DFT results

With HSE06+D3, we obtain for selenium monosulfide (SeS) (P1, no. 1) (-1.5% biaxial strain in the (010) plane) (remark: without LO-TO splitting) a maximum zone-center phonon frequency (no LO-TO splitting) of 483 1/cm.

Calculations on Y4Al3GaO12 (P-1, no. 2) with HSE06 (remark: without LO-TO splitting) yield a maximum zone-center phonon frequency (no LO-TO splitting) of 727 1/cm.

Experiment gives unstrained TaP (non-centrosymmetric body-centred tetragonal (NbAs type), I41md) a highest zone-centre phonon of 410.9 cm⁻¹ (single crystal, 300 K, polarized micro-Raman). Calculations on tantalum phosphide (TaP) (I41md, no. 109) (-2.4% uniaxial strain along [110], other dimensions held) with PBEsol (remark: without LO-TO splitting) yield a maximum zone-center phonon frequency (no LO-TO splitting) of 420 1/cm.

Calculations on TiSeTe (P3m1, no. 156) with r2SCAN+rVV10 (remark: without LO-TO splitting) yield a maximum zone-center phonon frequency (no LO-TO splitting) of 307 1/cm.

With rVV10, we obtain for TaMoS3Te (P3m1, no. 156) (remark: without LO-TO splitting) a maximum zone-center phonon frequency (no LO-TO splitting) of 414 1/cm.

With SevenNet-0 (machine-learned potential), we obtain for Hf2Ru6B (Fm-3m, no. 225) (remark: without LO-TO splitting) a maximum zone-center phonon frequency (no LO-TO splitting) of 519 1/cm.

With PBEsol, we obtain for SrCuNiZn2 (Cmcm) (remark: without LO-TO splitting) a maximum zone-center phonon frequency (no LO-TO splitting) of 221 1/cm.

Experimentally, unstrained PtO2 (α, P-3m1) has a highest zone-centre phonon of 560 cm⁻¹ (Eg, highest of Raman-active modes only, Raman scattering). Calculations on α-platinum dioxide (P63mc, no. 186) (-1% biaxial strain in the (0001) plane) with r2SCAN+D3(BJ) (remark: without LO-TO splitting) yield a maximum zone-center phonon frequency (no LO-TO splitting) of 611 1/cm.

With r2SCAN+D3(BJ), we obtain for InGa3Te2Se2 (R3m, no. 160) (-1% biaxial strain in the (0001) plane) (remark: without LO-TO splitting) a maximum zone-center phonon frequency (no LO-TO splitting) of 294 1/cm.

Calculations on Nb2TaMo (Pmmm, no. 47) (on the lattice of Nb2WMo) with PET-OMAD-S (machine-learned potential) (remark: without LO-TO splitting) yield a maximum zone-center phonon frequency (no LO-TO splitting) of 246 1/cm.

With r2SCAN, we obtain for In2AlGaAs2Sb2 (Pm, no. 6) (+1.5% biaxial strain in the (001) plane) (remark: without LO-TO splitting) a maximum zone-center phonon frequency (no LO-TO splitting) of 324 1/cm.

Calculations on Re4S4Te3Se (R3m, no. 160) (+1% biaxial strain in the (0001) plane, other dimensions held) with r2SCAN (remark: without LO-TO splitting) yield a maximum zone-center phonon frequency (no LO-TO splitting) of 455 1/cm.

With r2SCAN, we obtain for LiSr2CuO4 (P4/mmm, no. 123) (on the lattice of LiSr2AgO4) (remark: without LO-TO splitting) a maximum zone-center phonon frequency (no LO-TO splitting) of 544 1/cm.

With PET-OMAD-S (machine-learned potential), we obtain for In2Ga2PAs3 (R3m) (+3% biaxial strain in the (10-10) plane) (remark: without LO-TO splitting) a maximum zone-center phonon frequency (no LO-TO splitting) of 300 1/cm.

Calculations on VRh (Cmmm, no. 65) (+1.5% biaxial strain in the (100) plane) with HSE06 (remark: without LO-TO splitting) yield a maximum zone-center phonon frequency (no LO-TO splitting) of 364 1/cm.

With PBEsol, we obtain for In2GaAl3As6 (C222, no. 21) (remark: without LO-TO splitting) a maximum zone-center phonon frequency (no LO-TO splitting) of 356 1/cm.